Simulation summary

HSEsol run on trigonal InGaAlN3 (P3m1) finished: theoretical widest gap near the Fermi level = 1.950 eV, theoretical gap between filled and empty levels = 1.950 eV
PBE0@PBE run on tetragonal lithium aluminate (P41212) finished: theoretical widest gap near the Fermi level = 7.191 eV, theoretical gap between filled and empty levels = 7.191 eV
TPSS run on rhombohedral ordered Sn1.5Ge1.5N4 (R-3m) finished: theoretical widest gap near the Fermi level = 0.563 eV, theoretical gap between filled and empty levels = 0.563 eV
PBE0@PBE run on rhombohedral ordered Ge0.1Si0.9 (R3m) finished: theoretical widest gap near the Fermi level = 1.703 eV, theoretical gap between filled and empty levels = 1.703 eV
HSE03 run on orthorhombic ZnSiN2 (Pna21), Ga substituting for Si, 25% Ga finished: theoretical widest gap near the Fermi level = 3.863 eV, theoretical gap between filled and empty levels = 0.000 eV
DFT-HSE06 run on rhombohedral ordered Sc0.5Ga0.5N (R-3m) finished: theoretical widest gap near the Fermi level = 2.647 eV, theoretical gap between filled and empty levels = 2.647 eV
HSEsol run on HfSTe, vanadium incorporated on the hafnium sublattice in a sheet, +2% in-plane biaxial strain, 8.33% V doping (remark: doubtful: the k-mesh, or the interpolation on it, may be too coarse) finished: theoretical widest gap near the Fermi level = 0.449 eV, theoretical gap between filled and empty levels = 0.112 eV, net spin moment of the cell = 5 μB, largest spin moment on one atom = 2.535 μB
PBE0 run on NaCl-type lithium hydride, Pb_Li defect, 1 out of 27 finished: theoretical widest gap near the Fermi level = 2.423 eV, theoretical gap between filled and empty levels = 0.000 eV
DFT-r2SCAN run on orthorhombic ordered In0.25Sc0.75N (Pmm2), In_Sc^0 defect (site 2 of 3), 32-atom supercell finished: theoretical widest gap near the Fermi level = 1.778 eV, theoretical gap between filled and empty levels = 1.778 eV
PBE0 run on rhombohedral LaYAl2O6 (R32), Al_La^0 defect, 40-atom supercell finished: theoretical widest gap near the Fermi level = 6.589 eV, theoretical gap between filled and empty levels = 6.589 eV
RPBE run on orthorhombic PbCd4Se5 (Imm2) finished: theoretical widest gap near the Fermi level = 1.438 eV, theoretical gap between filled and empty levels = 1.438 eV
DFT-HSE06 run on trigonal InGaAlAs3 (P3m1) finished: theoretical widest gap near the Fermi level = 1.028 eV, theoretical gap between filled and empty levels = 1.028 eV
PBE0@PBE run on monoclinic ordered Ga0.6Al0.4P (Cm), Al_Ga^0 defect (site 1 of 3), 30-atom supercell finished: theoretical widest gap near the Fermi level = 2.834 eV, theoretical gap between filled and empty levels = 2.834 eV
DFT-PBE run on GeSi4 (Cm), neutral Si interstitial, 30-atom cell finished: theoretical widest gap near the Fermi level = 0.501 eV, theoretical gap between filled and empty levels = 0.000 eV; vs measured: Si0.8Ge0.2 (alloy, amorphous): optical gap 1.62 eV (film, hydrogenated (a-Si1-xGex:H), glow discharge)
PBE+D3(BJ) run on Sb2SSeI2 (P21/m), Pb substituting for Sb (5-fold site), 25% Pb finished: theoretical widest gap near the Fermi level = 1.150 eV, theoretical gap between filled and empty levels = 0.000 eV
DFT-PBE run on cubic strontium titanate (Pm-3m), V_Sr^0 defect, 35-atom supercell finished: theoretical widest gap near the Fermi level = 1.823 eV, theoretical gap between filled and empty levels = 0.000 eV; vs measured: undoped SrTiO3 (perovskite, Pm-3m): band gap 3.25 eV (ellipsometry)
mBJ run on tetragonal Mg2SnSiN4 (I-4) finished: theoretical widest gap near the Fermi level = 3.208 eV, theoretical gap between filled and empty levels = 3.208 eV
DFT (LDA) run on cinnabar-type mercuric oxide, H_i^0 defect, 24-atom supercell finished: theoretical widest gap near the Fermi level = 0.636 eV, theoretical gap between filled and empty levels = 0.000 eV; vs measured: undoped HgO (Pnma): band gap 2.19 eV (powder, photoconductivity)
LAK run on HfPtS2Se2 (Pm), P substituting for Se (next to 2 Hf and 1 Pt), 1 in 8 finished: theoretical widest gap near the Fermi level = 0.663 eV, theoretical gap between filled and empty levels = 0.000 eV
DFT-r2SCAN run on monoclinic ordered CdS0.125Se0.875 (Pm), As_Se defect (site 6 of 7), As doping level: 7.14% finished: theoretical widest gap near the Fermi level = 1.042 eV, theoretical gap between filled and empty levels = 0.000 eV
PBE0 run on cotunnite-type calcium hydride finished: theoretical widest gap near the Fermi level = 4.865 eV, theoretical gap between filled and empty levels = 4.865 eV
r²SCAN+D4 run on orthorhombic ordered Mg0.75Zn0.25O (Cmmm) finished: theoretical widest gap near the Fermi level = 4.274 eV, theoretical gap between filled and empty levels = 4.274 eV
DFT (LDA) run on monoclinic PbSb2O3S3 (Cm) finished: theoretical widest gap near the Fermi level = 1.735 eV, theoretical gap between filled and empty levels = 1.735 eV
HSEsol run on monoclinic NiAlF5 (C2/m) (remark: doubtful) finished: theoretical widest gap near the Fermi level = 5.681 eV
PBE+D3(BJ) run on β-aluminum fluoride, V_F^0 defect (site 2 of 4), 24-atom supercell finished: theoretical widest gap near the Fermi level = 4.700 eV, theoretical gap between filled and empty levels = 1.169 eV; vs measured: undoped AlF3 (R-3c): band gap 11.0 eV (approximate value)
HSEsol run on zinc-blende CdSe (F-43m) finished: theoretical widest gap near the Fermi level = 1.351 eV, theoretical gap between filled and empty levels = 1.351 eV; vs measured: band gap 1.7 eV (sphalerite, 300 K, direct)
AM05 run on monoclinic La2TaNbO8 (P2) finished: theoretical widest gap near the Fermi level = 3.497 eV, theoretical gap between filled and empty levels = 3.497 eV
MS2 run on Ag3SbSe3 (R3c), Ge substituting for Sb, 1 in 4 finished: theoretical widest gap near the Fermi level = 0.626 eV, theoretical gap between filled and empty levels = 0.000 eV
PBE+U run on tetragonal Ba2HfO4 (I4/mmm), V_O^0 defect (next to 2 Hf), 35-atom supercell finished: theoretical widest gap near the Fermi level = 2.614 eV, theoretical gap between filled and empty levels = 0.848 eV
HSE06+D3(BJ) run on rhombohedral Mg2BeCd2Te5 (R3m), As_Te defect (site 2 of 5), As doping level: 6.67% finished: theoretical widest gap near the Fermi level = 1.930 eV, theoretical gap between filled and empty levels = 0.000 eV
LAK run on ZrSeS2, sheet finished: theoretical widest gap near the Fermi level = 1.494 eV, theoretical gap between filled and empty levels = 1.494 eV
DFT-HSE06 run on La2O3 (C2/m), N substituting for O (12-fold site), under -4.5% of biaxial strain in the (11-20) plane, 1 in 15 (remark: doubtful) finished: theoretical widest gap near the Fermi level = 2.112 eV; vs measured: undoped La2O3 (P-3m1): band gap 5.7 eV